Within MACE-MPA-0 (machine-learned potential), Ta2NbN3 (space group Cm, monoclinic) ((001) in-plane biaxial strain of -2.4%) is found to have a volume of 10.7 Å³ per atom.
θ-CuGa2 ((001) in-plane biaxial strain of -2.25%) was studied in GGA-PBEsol, where its volume equals 14.6 Å³ per atom. In experiments on unstrained CuGa2 (P4/mmm), the volume is 15.59 Å³/atom (diffraction).